First-principles data

We ran PBEsol on the La(Ti) defect (15-fold site) in Ti₅Sn₃ (space group P6₃/mcm) (on 1 of 20 sublattice sites) and found that its substitution energy is 0.45 eV.

When a 2D slab of LaFI₂ (space group P6₃/mmc) (layer number N = 1) is calculated with HSE06+D3, the electron affinity is 3.33 eV.

We ran r2SCAN on Y₆In₂N (space group Fm-3m) and found that its density of states within about 0.2 eV of the Fermi level is 0.817 states/eV per atom.

We ran r²SCAN-L on the neutral Cuᵢ defect in CdZn₅S₅Se (space group R3) (supercell of 24 atoms) and found that its theoretical widest gap near the Fermi level is 1.435 eV and its theoretical gap between filled and empty levels is 0.000 eV.

We ran HSE06 on the (001) surface of HfB12 (space group Fm-3m) (7.3 Å film) and found that its theoretical band gap is 0.00 eV.

We ran PET-OMAD-S+D3(BJ) (machine-learned potential) on ordered RhAl₀.₅Ga₀.₅ (space group P2₁) and found that its energy of mixing from RhAl and RhGa in the P213 structure is 0.286 meV/atom.

When Ba₃Ti₂MnO₉ (space group P-3m1) is calculated with LDA+U, the largest spin moment on one atom is 2.966 μB.

Experimentally, Ba2BiTaO6 (R-3) has a band gap of 3.2 eV (film, 40 nm, optical absorption). When Nb substituting for Bi in Ba2BiTaO6 (space group C2/m) (1 in 4) is calculated with HSE06, the theoretical widest gap near the Fermi level is 1.386 eV, the theoretical gap between filled and empty levels is 1.278 eV, the net spin moment of the cell is 2 μB and the largest spin moment on one atom is 1.390 μB.

When S substituting for O in Ca4PdO6 (space group R-3c) (1 in 24) is calculated with r²SCAN+D3(BJ)-ATM (remark: doubtful: it includes the strain energy of another functional's geometry), the substitution energy is 2.78 eV.

When a (010) slab of MgBeSe₂ (space group Cm) (slab thickness = 3.8 Å) is calculated with HSE06, the theoretical smallest direct gap is 4.281 eV.

We ran PBEsol on a neutral Bi-on-Zr antisite in ZrPd6Bi (space group P4/mmm) (32-atom cell) and found that its density of states within about 0.4 eV of the Fermi level is 0.446 states/eV per atom.

We ran TM on CoAg (space group P-3m1) and found that its density of states within about 0.4 eV of the Fermi level is 0.739 states/eV per atom, its spin polarisation near the Fermi level is -59.64 % and its largest spin moment on one atom is 1.802 μB.